formula & space group & case & theory & remark & result & measured \\
\hline
AgGe$_2$Zr & #129 & - & LDA (VWN) & doubtful & electronic DOS in a window of about ±0.2 eV centered on the Fermi energy 0.445 states/eV per atom & - \\
MoNZr$_2$ & #12 & - & HSE06 & - & volume per atom 17 Å3/atom & - \\
AlB2-type titanium diboride & - & - & GGA-PBEsol & - & electronic DOS in a window of about ±0.4 eV centered on the Fermi energy 0.138 states/eV per atom; free-carrier plasma energy averaged over all directions 3.589 eV; basal-plane Drude plasma energy ħω_p 3.696 eV; ρ$_{0λ}$ averaged over transport directions 22.92 10⁻¹⁶ Ω m²; bulk resistivity × MFP, basal plane 21.05 10⁻¹⁶ Ω m²; c-axis resistivity–mean free path product 27.87 10⁻¹⁶ Ω m² & - \\
geikielite (MgTiO3) & R-3 & - & GGA-PBEsol & without LO-TO splitting & top zone-centre optical mode 702 cm^-1 & highest zone-centre phonon 714 cm⁻¹ (powder, 293 K, Raman spectroscopy) \\
Ge4SSeTe2 & R3m & at 3 GPa & r²SCAN & - & lowest Γ-point phonon frequency excluding acoustic modes (imaginary reported as negative) 50.24 cm^-1 & - \\
Al$_5$Co$_4$Pt & #123 & +3.38% shear strain between [110] and [001] & PBEsol+DMFT & - & largest paramagnetic-state d-shell local moment at long times 0.146 Bohr magnetons; highest instantaneous on-site magnetic moment of the d electrons 1.319 Bohr magnetons; quasiparticle mass enhancement 1.328 & - \\
Ba3SrAu2O4I2 & Cm & - & HSE06 & - & theoretical band gap 3.4 eV & - \\
AgPt$_3$ & #47 & on the lattice of RhPt3 & vdW-DF-C09 & - & electronic DOS in a window of about ±0.2 eV centered on the Fermi energy 1.267 states/eV per atom; average v$_F$ 2.998 10⁵ m/s & - \\